DFT results

We ran r²SCAN+rVV10 on Br3I6Rb3Sb2 [P-3m1, #164] and found that its volume is 41.4 A^3/atom.
We ran r²SCAN+rVV10 on LaBiSnS5 [Pmc21] and found that its volume is 22.5 A^3/atom.
We ran evGW0 on NaSiBO4 [P63] and found that its theoretical band gap is 9.56 eV.
When BeO6Ta2 [P321, #150] is calculated with r2SCAN, the G-modulus is 110 GPa and the modulus of elasticity is 271 GPa.
When K2SnZn [P63/mmc, #194] is calculated with r²SCAN+rVV10, the G-modulus is 12 GPa and the modulus of elasticity is 28 GPa.
When NiScAlS4 [Cmc21] is calculated with r²SCAN+rVV10, the magnetic moment is 0.00 μB per atom.
When BaZnSnSe4 [Fdd2] is calculated with r2SCAN, the volume is 30.6 A^3/atom.
We ran r²SCAN+rVV10 on AlO6SbSi [P3, #143] and found that its magnetic moment is 0.00 μB per atom.
We ran r2SCAN on ordered Ba0.5Ca0.5S [R-3m, #166] and found that its density ρ is 3.60 g/cm^3, its formation energy with respect to competing phases is 55 meV/atom and its crystal binding energy relative to isolated atoms is 4.90 eV atom⁻¹.
We ran r2SCAN on FeIrMn [Imm2, #44] and found that its G-modulus is 93 GPa and its modulus of elasticity is 238 GPa.
We ran r2SCAN on Ba3Bi3In [Cmcm, #63] (NSP calculation) and found that its volume is 43.2 A^3/atom.
We ran revTPSS on Sr4Ti3VN8 [P4mm] and found that its volume is 14.3 A^3/atom.
When Cd3Cu2O5 [C2/c, #15] (double counting: following, kelvin: 600) is calculated with r²SCAN+DMFT at 600 K, paramagnetic, the maximum single-axis long-lived local moment of the paramagnetic phase from DMFT is 0.84 μB and the largest unscreened (instantaneous) local moment along one axis within DMFT is 0.93 μB.
When Ge3Pt [P-3m1, #164] is calculated with r2SCAN, the heat of formation is -0.22 eV atom⁻¹.
We ran r2SCAN on CuGa3O5 [P21/m, #11] and found that its density ρ is 6.15 g/cm^3, its formation energy with respect to competing phases is 31 meV/atom and its crystal binding energy relative to isolated atoms is 4.76 eV atom⁻¹.
We ran r2SCAN on Ag2O5Zn2 [P42mc, #105] and found that its volume is 13.5 A^3/atom.
We ran r²SCAN+U on Fe2Fr3NiO6 [P-3, #147] and found that its volume is 19.2 A^3/atom.
When InMo2N5Th [P3, #143] is calculated with r2SCAN, the volume is 13.6 A^3/atom.
We ran r²SCAN+U on AsCs4F15Mn3 [Cmcm, #63] and found that its heat of formation is -2.83 eV atom⁻¹.
We ran r²SCAN+rVV10 on O6SbScTi [P6322, #182] and found that its magnetic moment is 0.00 μB per atom.
When CaO5Pd2Sr [P21212, #18] is calculated with r2SCAN, the theoretical Eg^dir is 0.84 eV.
When Ag3Bi2Cs2Rb [R-3m, #166] is calculated with r2SCAN, the density ρ is 5.93 g/cm^3, the formation energy with respect to competing phases is 27 meV/atom and the crystal binding energy relative to isolated atoms is 2.23 eV atom⁻¹.
We ran r²SCAN+DMFT at 600 K with a fixed double counting, paramagnetic on N4SrV4 [I4/m, #87] (double counting: fixed, bands: r2scan, kelvin: 600) and found that its Eg (DMFT, paramagnetic) is 0.0 eV, its DMFT quasiparticle mass enhancement m*/mb is 1.25, its DMFT-calculated electronic heat capacity coefficient per f.u. is 16.7 mJ/(mol K²), its maximum single-axis long-lived local moment of the paramagnetic phase from DMFT is 0.19 μB and its largest unscreened (instantaneous) local moment along one axis within DMFT is 1.75 μB.
When CCr3Mn3 [Fd-3m, #227] is calculated with r2SCAN, the magnetic moment is 0.16 μB per atom.
We ran r2SCAN on LuAlO2F2 [C2/c] and found that its G-modulus is 87 GPa and its modulus of elasticity is 220 GPa.
We ran r²SCAN+rVV10 on ZnFeAl2Te6 [P-1] and found that its density ρ is 4.93 g/cm^3, its formation energy with respect to competing phases is 66 meV/atom, its crystal binding energy relative to isolated atoms is 3.26 eV atom⁻¹ and its electronic density of states at the Fermi level N(EF) is 0.20 per eV per atom.
When VPO4·2H2O [P21/c, #14] is calculated with r²SCAN+U, the heat of formation is -1.85 eV atom⁻¹.
We ran r2SCAN on manganese mononitride (MnN) [F-43m, #216] and found that its B0 is 157 GPa. When MnN (I4/mmm) is measured, the bulk modulus is 173 GPa (powder, X-ray diffraction in a diamond anvil cell).
When CoMn2Pd [Fm-3m, #225] is calculated with r2SCAN, the heat of formation is -0.24 eV atom⁻¹.
When Sn2SiTe6 [P21/c] is calculated with r²SCAN+rVV10, the heat of formation is -0.13 eV atom⁻¹.
When Mn13O24P2 [I4122, #98] is calculated with HSE06, the max. atomic moment is 4.31 μB, the net magnetization is 1.50 T and the FM stabilisation energy against the most favourable competing order is 10 meV per magnetic atom.
When ordered SnSe0.5S0.5 [P21/m, #11] is calculated with r²SCAN+rVV10, the density ρ is 5.61 g/cm^3, the formation energy with respect to competing phases is 13 meV/atom and the crystal binding energy relative to isolated atoms is 3.64 eV atom⁻¹.